Calculated properties

* fluorite hafnium dioxide: GGA-PBE volume 10.8 Å³ per atom; vs measured: volume 11.15 Å³/atom (diffraction)
* orthorhombic Bi2Se4Sn (space group Cccm, orthorhombic): PET-MAD-S 1.6 (machine-learned potential) volume 29.3 Å³ per atom
* rhombohedral CGeHfSn (space group R3m, rhombohedral): GGA-PBEsol formation energy 0.45 eV per atom
* tetragonal Ba3O9Sn2Ti (space group P4/mmm, tetragonal): r²SCAN volume 13.7 Å³ per atom
* orthorhombic NbSi2Ta (space group Pmmm, orthorhombic): LDA (remark: without LO-TO splitting) highest zone-center phonon 408 cm⁻¹
* orthorhombic GeSi3Sn2 (space group Imm2, orthorhombic): GGA-PBEsol lattice constant a 4.120 Å, lattice constant b 4.134 Å, lattice constant c 17.53 Å, density 4.386 g/cm³, mean distance to the nearest neighbour 2.497 Å, shortest distance from Ge to its first shell of neighbours 2.447 Å
* orthorhombic BaO6PbRu2 (space group Imm2, orthorhombic): r²SCAN density of states within about 0.2 eV of the Fermi level 0.284 states/eV per atom, spin polarisation near the Fermi level -84.59 %, largest spin moment on one atom 1.419 μB
* orthorhombic Ca3PSb (space group Pmm2, orthorhombic), biaxially strained by -0.75% in the (010) plane: GGA-PBE energy relative to the unstrained cell 0.688 meV/atom, mean in-plane stress, positive in tension -0.376 GPa
* hexagonal indium(II) sulfide (InS) (space group P-6m2, hexagonal): PBE+D3(BJ) volume 26.2 Å³ per atom; vs measured: InS (Pnnm): volume 23.29 Å³/atom (diffraction)
* delafossite CuGaO2 (space group R-3m): GGA-PBEsol lowest optical phonon at the zone centre (negative if imaginary) 130.6 cm⁻¹, mean electronic relative permittivity 5.934, long-wavelength refractive index (mean over directions) 2.436
* epsilon-InSe (space group P-6m2): revPBE+D3 volume 30.1 Å³ per atom
* tungsten disulphide (WS2), two-dimensional structure: PW91 calculated smallest direct gap 1.795 eV
* tetragonal Ba2HfO6Pb (space group P4/mmm, tetragonal): MACE-MPA-0 (machine-learned potential) (remark: without LO-TO splitting) highest zone-center phonon 645 cm⁻¹
* orthorhombic Mg3O4Zn (space group Cmmm, orthorhombic): PBE+D3 lowest optical phonon at the zone centre (negative if imaginary) 154.5 cm⁻¹
* orthorhombic InN3Sc2 (space group Immm, orthorhombic): GGA-PBEsol electron effective mass 0.41 electron masses
* monoclinic Ge3S4Sn (space group Pm, monoclinic): HSE06 (remark: doubtful) calculated band gap 0.49 eV; vs measured: Ge0.75Sn0.25S (Pnma): band gap 1.4 eV (nanostructure, diffuse reflectance)
* trigonal As3Ga2In (space group P3m1, trigonal): LDA volume 24.0 Å³ per atom
* rhombohedral LaNaTe2 (space group R-3m, rhombohedral): LDA formation energy -1.39 eV per atom
* Pd2LiBi (space group Fm-3m): GGA-PBE lowest optical phonon at the zone centre (negative if imaginary) 88.67 cm⁻¹
* calcia (CaO): GW (G₀W₀@PBE) calculated band gap 5.95 eV; vs measured: band gap 6.9 eV (direct, optical)
* trigonal C2SiTi (space group P3m1, trigonal), biaxially strained by -1% in the (0001) plane: GGA-PBEsol lowest optical phonon at the zone centre (negative if imaginary) 79.39 cm⁻¹
* hexagonal Co6Ge6Ti (space group P6/mmm, hexagonal), biaxially strained by -2% in the (11-20) plane: MACE-MPA-0 (machine-learned potential) volume 12.8 Å³ per atom
* CdZnSeTe (space group Pmm2), -0.8% biaxial strain in the (100) plane: Stillinger-Weber (force field) (remark: without LO-TO splitting) highest zone-center phonon 302 cm⁻¹
* Bi4GeSnTe8, two-dimensional structure, strained +1.2% along both in-plane axes: r²SCAN calculated band gap 0.80 eV
* trigonal Hg2SeTe (space group P3m1, trigonal): Stillinger-Weber (force field) elastic constant C44 14.61 GPa, Poisson's ratio (Hill average) 0.345, longitudinal speed of sound in a polycrystal 2.878 km/s, transverse speed of sound in a polycrystal 1.401 km/s, elastic Debye temperature 149.4 K
* LaAs (space group P63/mmc), started as NiAs type: MACE-MPA-0 (machine-learned potential) shear modulus (Hill average) 35.20 GPa, Young's modulus (Hill average) 89.17 GPa, energy relative to the rocksalt structure 198.2 meV/atom
* Ba2TiSnO6 (space group P4/mmm): GGA-PBE electron effective mass 0.26 electron masses
* Bi2S3 (space group R-3m), +0.75% biaxial strain in the (0001) plane: PBEsol0 calculated smallest direct gap 1.863 eV; vs measured: Bi2S3 (Pnma): smallest direct gap 1.7 eV (electrodeposited film)
* trigonal CaCdO3Zn (space group P3m1, trigonal): HSE06 calculated smallest direct gap 2.009 eV
* InSbTe3, sheet: PBEsol+D3+SOC (remark: doubtful) electron affinity 4.54 eV
* monoclinic Ge3Sn2 (space group Cm, monoclinic), biaxially strained by +1.5% in the (001) plane: GFN1-xTB (tight binding) volume 27.7 Å³ per atom
* rhombohedral Hg2SSe (space group R-3m, rhombohedral): GGA-PBEsol density of states within about 0.2 eV of the Fermi level 0.494 states/eV per atom, mean Fermi velocity 5.737 10⁵ m/s